Simulation summary

Q: What does vdW-DF2 give for TiBr2 (space group P-3m1)?
A: The mean atomic volume is 28.8 Å3/atom.

Q: What does r²SCANh give for double perovskite Ca2AlTaO6?
A: The mean atomic volume is 11.0 Å3/atom.

Q: What does optB86b-vdW give for Rh?
A: The mean atomic volume is 13.8 Å3/atom.
When it is measured, the volume is 13.75 Å³/atom (diffraction).

Task: estimate the RPBE result for cubic spinel CdIn2O4.
Answer: mean atomic volume 14.9 Å3/atom
Measurements on it find a volume of 13.75 Å³/atom (diffraction).

Task: estimate the PBE+D3 result for ilmenite FeTiO3.
Answer: mean atomic volume 10.3 Å3/atom
In the lab, it shows a volume of 10.53 Å³/atom (diffraction).

Task: estimate the RPBE result for tetragonal CsPb2Br5.
Answer: mean atomic volume 42.7 Å3/atom

Task: estimate the revTPSS result for Ba2V4Te3O18 (space group C2/c).
Answer: mean atomic volume 15.4 Å3/atom
In the lab, Ba2V4Te3O18 (C2/c) shows a volume of 15.09 Å³/atom (293 K, diffraction).

Task: estimate the RPBE result for antifluorite Li2Te.
Answer: mean atomic volume 24.0 Å3/atom
Experiment gives Li2Te (Fm-3m) a volume of 22.93 Å³/atom (diffraction).